First-principles data

At the r2SCAN-L level, V3W [Fm-3m] shows a computed energy band gap of 0.00 eV.
According to HSE06 hybrid DFT, a (010)-oriented surface of YCuSTe [#14] (d_slab = 3.7 Å) has a computed energy band gap of 2.60 eV.
According to HSE06 hybrid DFT, a (110)-oriented surface of RhNi2Al3 [#123] (d_slab = 12.3 Å) has a computed energy band gap of 0.00 eV.
At the HSE06 hybrid DFT level, AuCu [R-3m] shows a computed energy band gap of 0.00 eV.
At the RS-DDH level, Al2Ge2O7 [#227] shows a computed energy band gap of 5.32 eV.
According to optB86b-vdW, Hf2Se [#194] has a computed energy band gap of 0.00 eV.
At the GW (G0W0 from PBE) level, AlIn2GaAs4 [#111] shows a computed energy band gap of 0.88 eV.
At the HISS level, LaPt2Ga [#194] shows a computed energy band gap of 0.00 eV.
According to HSE06 hybrid DFT, Sc3IrO [#167] has a computed energy band gap of 0.00 eV.
At the HSE06 hybrid DFT level, a (001)-oriented surface of ScGe2 [#63] (d_slab = 5.7 Å) shows a computed energy band gap of 0.00 eV. As measured, bulk ScGe2 (Cmcm) has a band gap of 0 eV (a metal, no gap).
According to HSE12, NbNi4 [#74] has a computed energy band gap of 0.00 eV.
According to HSE12s, LuMn2C2 [#70] has a computed energy band gap of 0.00 eV.
According to HSE06 hybrid DFT, the (010) surface of FeCo2B [Pnma] (6.5 Å film) has a computed energy band gap of 0.00 eV.
At the HSE06 hybrid DFT level, the (100) surface of IrRhCo2 [I-4m2] (7.2 Å film) shows a computed energy band gap of 0.00 eV.
According to HSE06 hybrid DFT, La5YAg4 [P4/mmm] has a computed energy band gap of 0.00 eV.
According to HSE06 hybrid DFT, a film, in (110) orientation, of K2NiO2 (about 11 Å thick, with manganese in place of the outermost nickel) has a computed energy band gap of 2.07 eV.
According to HSE06 hybrid DFT, a (100)-oriented surface of Pt2Cu5Ge [#55] (d_slab = 5.2 Å) has a computed energy band gap of 0.00 eV.
At the r2SCAN meta-GGA level, a (101)-oriented surface of Sr2SbBr [#141] (d_slab = 11.6 Å) shows a computed energy band gap of 1.62 eV.
According to DFT (PBEsol), Mn2PtAl3 [#123] has a computed energy band gap of 0.00 eV.
At the r2SCAN meta-GGA level, MgPb4S4Se [#44] shows a computed energy band gap of 0.73 eV.
According to HISS, the (11-20) surface of Fe3Co2Ni [P3m1] (3.7 Å film) (remark: not the ground state) has a computed energy band gap of 0.00 eV.
At the HSE06 hybrid DFT level, CaAgCuSi2 [#119] shows a computed energy band gap of 0.00 eV.
According to r2SCAN meta-GGA, a (11-20)-oriented surface of CrWN2 [#160] (d_slab = 8.5 Å) (remark: not the ground state) has a computed energy band gap of 0.00 eV.
According to WC, a (100)-oriented surface of Na3GaI4 [#139] (d_slab = 12.8 Å) has a computed energy band gap of 2.59 eV.
At the vdW-DF2 level, a (100)-oriented surface of Pt4Sn [#87] (d_slab = 9.4 Å) shows a computed energy band gap of 0.00 eV.
According to HSE06 hybrid DFT, the (110) surface of PdSeI2 [P-1] (10.7 Å film) has a computed energy band gap of 1.35 eV.
According to HSEsol, a (11-20)-oriented surface of Al4AsSb3 [#156] (d_slab = 4.3 Å) has a computed energy band gap of 2.21 eV.
According to r2SCAN+SOC, a (001)-oriented surface of MoPd12 [#204] (d_slab = 3.7 Å) has a computed energy band gap of 0.00 eV.
According to GW (G0W0 from r2SCAN), the (001) surface of CsGaSe2 [C2/c] (11.3 Å film) has a computed energy band gap of 4.72 eV.
At the HSE06 hybrid DFT level, HoAgTe2 [P-421m] (remark: doubtful) shows a computed energy band gap of 1.53 eV.
At the r2SCAN+SOC level, a (101)-oriented surface of Ca2Rh [#140] (d_slab = 6.9 Å) shows a computed energy band gap of 0.00 eV.
At the DFT (PBEsol) level, a (001)-oriented surface of HfO2 [#60] (d_slab = 10.4 Å) shows a computed energy band gap of 3.68 eV. In experiments on bulk HfO2 (phase not stated), the band gap is 5.6 eV.